- RuTiO4 in No. 113, uniaxial strain ∥ [001]: +1%, transverse dimensions constant: SevenNet-0 (machine-learned potential) strain energy E_s 1.156 meV per atom, uniaxial tensile stress (negative in compression) 3.337 GPa
- h-scandium(III) nitride: RPBE volume per atom 13.8 A^3/atom; vs measured: ScN (Fm-3m): volume 11.39 Å³/atom (diffraction)
- ScAlO3 (scandium orthoaluminate) in No. 155, -0.75% isotropic strain within the (10-10) plane: GGA-PBE volume per atom 10.2 A^3/atom; vs measured: unstrained ScAlO3 (Pnma): volume 9.30 Å³/atom (293 K, diffraction)
- CuMn2Ba2O5 in No. 65: r2SCAN meta-GGA theoretical E_g sampled on the k-grid (possibly larger than the full-zone gap, set to 0 when less than 0.1 eV) 0.00 eV
- CdCuPI in No. 25, at 1 GPa: PET-OMat-S (machine-learned potential) volume per atom 26.3 A^3/atom
- ThO2 in Fm-3m, +2% biaxial strain in the (001) plane, other dimensions held: r2SCAN meta-GGA avg. NN distance r_NN 2.458 Å, shortest Th–X distance (X in the first shell) 2.458 Å, longest Th bond length in the first coordination shell 2.458 Å
- Al3Ga3N4As2 in Amm2, at 20 GPa: GGA-PBE volume per atom 13.0 A^3/atom
- cubic strontium titanium trioxide in No. 221: revPBE theoretical E_g (direct) 2.236 eV; vs measured: smallest direct gap 3.77 eV (cubic perovskite, single crystal, 300 K, spectroscopic ellipsometry)
- CdZnSeS in Pmm2, -3% biaxial strain in the (001) plane: GGA-PBE (remark: doubtful) static relative permittivity 10.7
- Ca2GeO4 (dicalcium germanate) in No. 55: MACE-MPA-0 (machine-learned potential) (remark: without LO-TO splitting) highest-frequency Γ mode without LO–TO splitting 616 cm-1
- CdZn2Mg3Te6 in No. 157: GGA-PBEsol (remark: doubtful) relative permittivity ε_r (electronic contribution, averaged over directions) 7.155, static refractive index n(0) averaged over directions 2.675
- Zn5S3Se2 in No. 119: Stillinger-Weber (force field) volume per atom 21.0 A^3/atom
- Pb13Si3 in No. 156: GGA-PBEsol heat of formation 0.44 eV per atom
- Ti2PbBaO6 in No. 44: PBE0 theoretical VBM–CBM gap 4.49 eV
- Al3NiW in No. 107, at 10 GPa: r2SCAN meta-GGA density of states within about 0.2 eV of the Fermi energy 0.563 states/eV per atom
- Sn4CuAu3 in No. 10: PET-OMat-S (machine-learned potential) heat of formation -0.17 eV per atom